* Ti2NbAl5 (P4/mmm): PET-OMAD-S (machine-learned potential) G_Hill 71.07 GPa, modulus of elasticity (Hill average) 174.7 GPa, elastic stiffness constant C11 172.2 GPa, elastic stiffness constant C12 88.89 GPa, elastic stiffness constant C13 65.46 GPa, elastic stiffness constant C33 183.1 GPa
* Cd2STe (R3m): DFT-PBEsol (remark: without LO-TO splitting) highest Γ-point phonon frequency 258 cm-1
* LaAs (Fm-3m), on the lattice of LaP: SCAN (remark: doubtful) density of states within about 0.2 eV of the Fermi energy 0.055 states/eV per atom
* hexagonal TiMoCu2 (P-6m2): SevenNet-0 (machine-learned potential) ΔH_f 0.10 eV/atom
* anatase TiO2: PET-MAD-S 1.6 (machine-learned potential) average lattice thermal conductivity at 300 K 8.614 W/(m·K), lattice thermal conductivity perpendicular to the c axis at 300 K 10.54 W/(m·K), c-axis lattice thermal conductivity at 300 K 4.757 W/(m·K), isotopically pure lattice thermal conductivity κ_pure at 300 K, averaged over x, y and z 8.639 W/(m·K); vs expt.: TiO2 (I41/amd): thermal conductivity = 13.9 W/(m K) (film, 345 nm, in the basal plane, 295 K, beam-offset time-domain thermoreflectance), thermal conductivity = 4.3 W/(m K) (film, 345 nm, along c, 295 K, time-domain thermoreflectance); TiO2 (anatase, I41/amd): thermal conductivity = 5.7 W/(m K) (300 nm polycrystalline sputtered film, through-thickness, electrical conductivity below 3 S/m, pulsed light heating thermoreflectance)
* cubic Li2PtGa (F-43m): DFT (LDA) V/N 13.1 Å3/atom; vs expt.: volume = 13.97 Å³/atom (diffraction)
* tetragonal TiSiC2 (P-4m2): GW (G0W0 from PBEsol) calculated lowest direct bandgap 1.106 eV
* monoclinic Cu3Al2RhO6 (C2/m): DFT-PBEsol ΔH_f -1.68 eV/atom